First-principles data

HSE06 predicts that Ti4RhPd (P4/mmm) (-2% biaxial strain in the (001) plane) has a density of states N(E) averaged over approximately EF ± 0.2 eV of 0.369 states/eV per atom, an E_strain of 4.669 meV atom⁻¹ and an average in-plane stress (tensile positive) of -2.182 GPa.
MACE-MPA-0 (machine-learned potential) gives rhombohedral CaMgPH (R3̄m, rhombohedral) a lowest ω_opt(Γ) (< 0 if imaginary) of 115.9 cm⁻¹.
PBEsol predicts that tetragonal FeCu₂Zn₄ (I4/mmm, tetragonal) has a density of states N(E) averaged over approximately EF ± 0.2 eV of 0.586 states/eV per atom, a spin polarisation of the electronic states near the Fermi level of -38.21 % and a highest spin magnetic moment among all atomic sites of 2.101 Bohr magnetons.
PBEsol predicts that Mg2CdZn2Se5 (R3m) (+1.5% biaxial strain in the (0001) plane, other dimensions held) (remark: without LO-TO splitting) has a highest-frequency Γ mode without LO–TO splitting of 306 cm⁻¹.
r2SCAN gives hexagonal LiBa₂CuSb₂ (P6̄m2, hexagonal) a cell parameter a of 4.735 Å, a c of 9.410 Å, a crystallographic density Dx of 5.349 g cm⁻³ and a mean nearest-neighbour distance of 3.021 Å.
AM05 predicts that cubic ZrVRu₂ (Fm3̄m, cubic) has a theoretical E_gap of 0.00 eV.
r2SCAN predicts that monoclinic MgCdZnS₃ (Cm, monoclinic) has a formation enthalpy of -1.15 eV per atom.
PBEsol+DMFT predicts that orthorhombic TiTa₃Si₂ (Fmm2, orthorhombic) (+0.5% equibiaxial strain in (001)) has a largest long-lived d-shell local moment in the paramagnetic state of 0.112 Bohr magnetons, a max. instantaneous d moment of 1.610 Bohr magnetons and a quasiparticle mass renormalization of 1.044.
r2SCAN predicts that tetragonal BaAg₂S₂ (I4₁/amd, tetragonal) has an average volume per atom of 26.8 Å³ per atom. Measurements on BaAg2S2 (P-3m1) find a volume of 23.97 Å³/atom (diffraction).
PET-OMAD-S (machine-learned potential) gives LaAlSeS (Pm) (+1.6% biaxial strain in the (001) plane) an E_strain of 3.791 meV atom⁻¹ and an average in-plane stress (tensile positive) of 1.607 GPa.
rVV10 gives MgAcGeBr (R-3m) (at 1 GPa) an average volume per atom of 30.2 Å³ per atom.
HSE06 gives orthorhombic GaAl₂PAs₂ (Immm, orthorhombic) a Debye temperature (elastic) of 390.9 K.